InSc2F9 [Cmmm] by GGA-PBEsol → bulk modulus 95 GPa
GeSi$_3$O$_8$ [P$\bar{4}$m2], P = 3 GPa by GGA-PBE → calculated band gap 4.82 eV
Ru$_4$GeSi$_3$ [R3], (11$\bar{2}$0)-plane biaxial strain: +3.6%, cell clamped out of plane by GGA-PBEsol → energy relative to the unstrained cell 49.33 meV/atom, mean in-plane stress, positive in tension 15.16 GPa
Fe4STe3 [I4mm], at 12 GPa by r²SCAN+rVV10 → magnetic moment 1.06 μB per atom
MoSeTe [P$\bar{6}$m2] by HSE06@PBE → calculated band gap 1.10 eV
bismuth sulphide, nanosheet, with the lattice vectors of Bi$_2$Se$_3$ by GGA-PBE → calculated band gap 0.81 eV
lanthanum ruthenium cadmium boride LaRu$_2$Cd$_2$B [P4/mmm] by r²SCAN → volume 18.4 Å³ per atom
TiHfCN [P4/mmm], (001)-plane biaxial strain: +1.5%, cell clamped out of plane by GGA-PBE → density of states within about 0.2 eV of the Fermi level 0.302 states/eV per atom, mean Fermi velocity 6.541 10⁵ m/s, energy relative to the unstrained cell 9.876 meV/atom, mean in-plane stress, positive in tension 9.384 GPa
magnesium zinc oxide MgZnO$_2$ [R$\bar{3}$m] by r²SCAN → lattice constant a 2.997 Å, lattice constant c 29.33 Å, density 5.313 g/cm³, mean distance to the nearest neighbour 2.111 Å, shortest distance from O to its first shell of neighbours 2.097 Å, longest distance from O to its first shell of neighbours 2.137 Å
löllingite-type ruthenium diarsenide, under uniaxial strain of -0.75% in the [010] direction by GGA-PBEsol → lowest optical phonon at the zone centre (negative if imaginary) 128.3 cm⁻¹
TaPtS$_2$Se$_2$ [P$\bar{3}$m1], ε$_{biax}$ = -0.5% in the (0001) plane by PBE+D3(BJ) → density of states within about 0.2 eV of the Fermi level 0.336 states/eV per atom, energy relative to the unstrained cell 0.628 meV/atom, mean in-plane stress, positive in tension -0.977 GPa
tantalum(IV) telluride, nanosheet by DFT-LDA → work function 5.16 eV
AlTaO4 [P-4m2] by GGA-PBE → formation energy -2.70 eV per atom
chromium iron oxide CrFeO$_3$ [R32] by PET-OMat-S (machine-learned potential) → volume 10.4 Å³ per atom
tantalum vanadium carbide TaV$_3$C$_4$ [Pm$\bar{3}$m] by r²SCAN (remark: without LO-TO splitting) → highest zone-center phonon 747 cm⁻¹
tungsten niobium carbide W$_2$NbC$_3$ [P$\bar{3}$m1] by GGA-PBE → density 12.80 g/cm³, mean distance to the nearest neighbour 2.189 Å, lattice constant a 3.119 Å, lattice constant c 7.648 Å, mean distance from the W site to its 6 nearest neighbours 2.193 Å
Ga$_2$NAs [R3m] by GGA-PBEsol → density of states within about 0.2 eV of the Fermi level 0.129 states/eV per atom
RuCoSi2 [P21] by GGA-PBE → volume 12.3 Å³ per atom
manganese lead chromium oxide Mn$_4$PbCr$_3$O$_{12}$ [Im$\bar{3}$] by r²SCAN → largest spin moment on one atom 3.620 μB
FeCoPtNi [Pmmm] by GGA-PBEsol → volume 11.9 Å³ per atom
CuAu-type GaInP$_2$, ε$_{biax}$ = +1.6% in the (001) plane by GFN1-xTB (tight binding) → volume 24.4 Å³ per atom
vanadium iron nitride VFe$_3$N [P4/mmm], ε$_{biax}$ = -0.5% in the (110) plane by MACE-MPA-0 (machine-learned potential) → energy relative to the unstrained cell 0.715 meV/atom, mean in-plane stress, positive in tension -2.120 GPa
Mg3S2Se [P3m1], at 3 GPa by PBEsol+U → volume 22.5 Å³ per atom
tantalum iridium silicide TaIrSi [Pnma] by DFT-LDA (remark: doubtful: it includes the strain energy of another functional's geometry) → formation energy -0.84 eV per atom
SrSc2NbO6 [R32] by MACE-MPA-0 (machine-learned potential) → volume 13.1 Å³ per atom
intermetallic FeCoPt [P3m1] by EAM (force field) → volume 12.3 Å³ per atom
lanthanum scandium oxide [P$\bar{3}$m1] by HSE → calculated smallest direct gap 4.623 eV; vs lab value: LaScO3 (Pnma): band gap 6.0 eV (onset of optical conductivity)
Al$_2$Ga$_2$P$_3$As [Pm], P = 0.5 GPa by GGA-PBEsol → lattice constant a 6.382 Å, lattice constant b 3.877 Å, lattice constant c 6.710 Å, density 3.612 g/cm³, mean distance to the nearest neighbour 2.367 Å, shortest distance from Ga to its first shell of neighbours 2.360 Å
tungsten molybdenum selenide W$_3$MoSe$_8$ [Pmm2], under uniaxial strain of +1.6% in the [100] direction by GFN1-xTB (tight binding) → electron effective mass 0.76 electron masses
strontium hafnium tin oxide Sr$_2$HfSnO$_6$ [P4/mmm], initial symmetry P4mm by GGA-PBE (remark: doubtful: it includes the strain energy of another functional's geometry) → energy relative to the P4/mmm structure -0.10 meV/atom
Sn2CSiO8 [C2], +1% biaxial strain in the (100) plane by GGA-PBE → electron effective mass 0.57 electron masses
NaBaTiBiO6 [F-43m], at 12 GPa by PBE0 → calculated smallest direct gap 3.380 eV